DFT results

Al2B4N5As [R3, No. 146] was studied in DFT (r2SCAN), where its electron effective mass m* equals 1.09 m_e.

Within hybrid DFT (HSE06), RbCa2O6At [R-3] is found to have a calculated energy gap of 3.06 eV.

Within DFT (PBEsol), Ni3Zn3Ga [R-3m, No. 166] (remark: doubtful) is found to have a DOS near EF (about ±0.2 eV) of 0.342 states/eV per atom.

CdRhNiPb [F-43m, No. 216] was studied in DFT (r2SCAN), where its enthalpy of formation equals 0.07 eV atom⁻¹.

ZrPdSi [P-6m2, No. 187] was studied in hybrid DFT (HSE06), where its C33 equals 175.6 GPa, its C44 equals 84.38 GPa, its highest zone-center phonon frequency of the computed cell equals 347.0 cm^-1, its Poisson's ratio νH in the Hill approximation equals 0.304, its aggregate compressional wave velocity VP equals 5.903 km/s and its transverse wave speed cT in a polycrystalline solid equals 3.130 km/s.

Ge4SSe2Te [R3m, No. 160] was studied in DFT (PBEsol) (remark: doubtful: it relaxed to a cell whose proportions differ from the given one's by over 8%), where its hole eff. mass (directional harmonic avg.) equals 0.160 m_e.

Sc2GeMoO8 [I-4, No. 82] was studied in PET-MAD-S 1.6 (machine-learned potential), where its bulk modulus equals 170 GPa.

Within PET-OMAD-S (machine-learned potential), MgHg3Se4 [P-43m] is found to have a bulk modulus of 49 GPa.

Within rVV10, Mn3VSe8 [P-3m1, No. 164] is found to have an enthalpy of formation of -0.48 eV atom⁻¹.

HfZrMoRh [F-43m] was studied in PET-OMat-S (machine-learned potential), where its enthalpy of formation equals -0.47 eV atom⁻¹.

Cu2Ge [Fm-3m, No. 225] was studied in DFT (r2SCAN), where its cell volume per atom equals 14.8 Å3/atom.

CsRbLi2S2 [P4mm, No. 99] was studied in SevenNet-l3i5 (machine-learned potential) (remark: without LO-TO splitting), where its top zone-centre optical mode equals 357 cm^-1.

Within DFT (PBEsol), MoP2 [C2/m] (on the lattice of NbP2) is found to have a DOS near EF (about ±0.2 eV) of 0.341 states/eV per atom.

Mg5ZnSe6 [Cm, No. 8] was studied in hybrid DFT (HSE06), where its calculated energy gap equals 3.26 eV.

InGa3Te2Se2 [R3m, No. 160] (+1% biaxial strain in the (0001) plane, other dimensions held) was studied in DD-r²SCANH+SOC, where its calculated energy gap equals 0.92 eV.

Ge5SnN8 [R-3m] was studied in PET-MAD-S 1.6 (machine-learned potential), where its lowest zone-centre optic mode frequency (negative when imaginary) equals 126.9 cm^-1, its average lattice thermal conductivity at 300 K equals 30.30 W/m·K, its in-plane (⊥ c) lattice thermal conductivity at 300 K equals 27.94 W/m·K, its c-axis phonon thermal conductivity κph at T = 300 K equals 35.03 W/m·K and its mean κ_lat of the monoisotopic crystal at T = 300 K equals 32.55 W/m·K.

Within LAK, Zn5S2Te3 [I-4m2, No. 119] is found to have a cell volume per atom of 25.9 Å3/atom.

Within PET-OMAD-S (machine-learned potential), A15 V3Pd is found to have a cell volume per atom of 13.4 Å3/atom. In experiments on it, the volume is 13.96 Å³/atom (diffraction).

Within DFT (r2SCAN), Tl2PdF3Br [Amm2] is found to have an electron effective mass m* of 0.93 m_e.

Within SevenNet-0 (machine-learned potential), Sn2Ge9Pb [P3m1, No. 156] (remark: without LO-TO splitting) is found to have a top zone-centre optical mode of 205 cm^-1.

Pb2Sn3HgTe6 [Cm, No. 8] was studied in SevenNet-l3i5 (machine-learned potential) (remark: without LO-TO splitting), where its top zone-centre optical mode equals 112 cm^-1.

Within DFT (PBEsol), Hf2ZrTaN4 [P3m1, No. 156] is found to have a C33 of 558.0 GPa, a C44 of 138.9 GPa, a Poisson's ratio νH in the Hill approximation of 0.256, an aggregate compressional wave velocity VP of 6.415 km/s, a transverse wave speed cT in a polycrystalline solid of 3.673 km/s and a Debye temperature from elastic constants of 542.6 K.

Within PET-MAD-S 1.6 (machine-learned potential), MgAg2SiSe4 [I-42m] (+1.5% uniaxial strain along [001]) (remark: without LO-TO splitting) is found to have a top zone-centre optical mode of 411 cm^-1.

LaMn2AlGaC [P4mm, No. 99] was studied in hybrid DFT (HSE06) (remark: doubtful), where its enthalpy of formation equals -0.19 eV atom⁻¹.